At the GW (G0W0 from r²SCAN) level, Au2RbPSe4 [I222] (1.5 GPa) shows a computed bandgap of 2.05 eV.

According to HSE06, ordered Cs1.5Rb0.5S [P-4m2] (0.5 GPa) has a computed bandgap of 2.86 eV.

According to HISS, chalcopyrite CdSnAs2 [I-42d] has a computed bandgap of 0.64 eV. Measurements on it find a band gap of 0.26 eV (chalcopyrite, 298 K).

According to HSE06, ordered In0.75Ga0.25As [I-42m] (at the lattice parameters of In3GaSb4) has a computed bandgap of 0.00 eV. When unstrained In0.75Ga0.25As (alloy, F-43m) is measured, the band gap is 0.57 eV (13 K, photoluminescence).